First-principles data

crystal, space group, case, functional, remark, result, lab value
Zn3S2Se, Imm2, "(100) surface, 9.6 Å film", PET-MAD-S 1.6+D3(BJ) (machine-learned potential), -, surface energy 0.66 J/m2, -
MoSnSe4, "P-6m2, no. 187", "phosphorus substituting for selenium (P_Se) (next to 3 Mo), 1/16 substitution", r2SCAN+rVV10, -, density of states within about 0.4 eV of the Fermi level 0.276 states/eV per atom, -
CdPbSeTe(11-20), "R3m, no. 160", 4.4 Å thick film, PBE, -, electron affinity 3.22 eV, -
SnTi2(11-20), "P63/mmc, no. 194", 4.7 Å thick film, PBE, -, work function 3.92 eV, -
HfPtSe4, C2/m, "sheet, 1 layer", HSE06@PBE, -, calculated smallest direct gap 1.465 eV, -
thortveitite-type V2Cd2O7, -, -, PBEsol, -, density 4.715 g/cm³; mean distance to the nearest neighbour 1.806 Å; lattice constant a 6.986 Å; lattice constant b 9.056 Å; lattice constant c 5.014 Å; β of the conventional cell 103.0 °, "a = 7.079, c = 4.976 Å (powder X-ray diffraction, on the paper's own axes)"
hP12-WB2, P63/mmc, "C substituting for B (site 1 of 3), 1 in 32", PBEsol, -, substitution energy 1.78 eV, -
Al2PAs(11-20), "R3m, no. 160", 5.9 Å thick film, SevenNet-l3i5 (machine-learned potential), -, surface energy 0.82 J/m2, -
Cd2HgZnSe4, P3m1, "neutral Zn vacancy, 32-atom cell", PBE, -, mean outward shift of the defect site's first shell of neighbours -0.016 Å; largest shift of a host atom 0.261 Å, -
L10 FeNi(110), "P4/mmm, no. 123", 5.2 Å thick film, LDA, doubtful: it includes the strain energy of another functional's geometry, surface energy 3.06 J/m2, -
WC-type NbN, P-6m2, "(11-20) surface, 11.8 Å film", r2SCAN, doubtful: it includes the strain energy of another functional's geometry, surface energy 3.16 J/m2, -
GaIn4P3Sb2(11-20), "R3m, no. 160", 4.3 Å thick film, PBEsol, -, electron affinity 3.71 eV, -
GeCSi6, "R3, no. 146", -, RPBE, doubtful: the reference from which the result counts may be unsound, energy of mixing from GeSi3 and CSi3 in the R-3 structure 137.1 meV/atom, -
Ga8P3As3Sb2, "Pm, no. 6", "neutral gallium vacancy defect (Vac_Ga) (site 6 of 8), 32 atoms/cell", r2SCAN, -, calculated widest gap near the Fermi level 0.232 eV; calculated gap between filled and empty levels 0.000 eV, -
Na2KAsO4, "I-42m, no. 121", -, SevenNet-l3i5 (machine-learned potential), -, volume 15.8 Å³/atom, -
Ge3Si, "P-1, no. 2", "neutral silicon self-interstitial (Si_i), in the germanium-rich limit, using a cell of 32 atoms", MACE-MPA-0 (machine-learned potential), -, formation energy 3.12 eV, -
GaSe, -, freestanding sheet, revPBE+D3(BJ), -, electron affinity 3.62 eV, -
RuVTiC, "P-3m1, no. 164", "chlorine substituting for carbon (Cl_C) (next to 6 Ti), 1/8 substitution", PBEsol, -, density of states within about 0.4 eV of the Fermi level 0.712 states/eV per atom, -
SnSiO4, Cmmm, "(010) surface, 12.9 Å film", PBEsol, -, ionization potential 7.32 eV, -
zinc-blende InP, F-43m, -, PBEsol, doubtful, mean electronic relative permittivity 12.82; long-wavelength refractive index (mean over directions) 3.581, "electronic permittivity 9.61 (300 K), refractive index 3.37"
GaInO3(0001), "R-3, no. 148", 19.1 Å thick film, PBE0@PBE, -, ionization potential 7.84 eV, -
ZnTiTe4(100), "P2/m, no. 10", 17.7 Å thick film, PBEsol, -, surface energy 0.07 J/m2, -
Si4H, -, freestanding sheet, HSE06, -, calculated band gap 1.36 eV, -
AgAu, -, "film with its surfaces parallel to the (11-20) planes, ≈9-Å-thick layer, film plane {110} in the underlying cubic frame", PBEsol, -, calculated band gap 0.00 eV, -